Simulation summary

Task: estimate the r2SCAN result for PuOsB4 (space group Cmmm) (remark: not the ground state).
Answer: volume 10.3 Å³/atom

Task: estimate the HSE06 result for ZnPo (space group F4̄3m, cubic).
Answer: volume 32.1 Å³/atom
In experiments on it, the volume is 31.39 Å³/atom (diffraction).

Task: estimate the r2SCAN result for Mg₃RhCu₂In₃ (space group P6̄2m, hexagonal).
Answer: volume 17.9 Å³/atom

Task: estimate the SevenNet-l3i5 (machine-learned potential) result for Mg2Cu3Ga (space group P63/mmc).
Answer: volume 15.0 Å³/atom

Q: What does EAM (force field) give for CoNi₃Pt₄ (space group I4/mmm, tetragonal)?
A: The volume is 12.7 Å³/atom.

Q: What does r2SCAN give for Fe5Si (space group Cmmm) (remark: doubtful: it relaxed to a cell whose proportions differ from the given one's by over 8%)?
A: The volume is 11.5 Å³/atom.

Q: What does r2SCAN give for Sn₂HgS₃ (space group I4/mmm, tetragonal)?
A: The volume is 23.2 Å³/atom.

Task: estimate the optB88-vdW result for TiPtSe₄ (space group C2/m, monoclinic).
Answer: volume 22.4 Å³/atom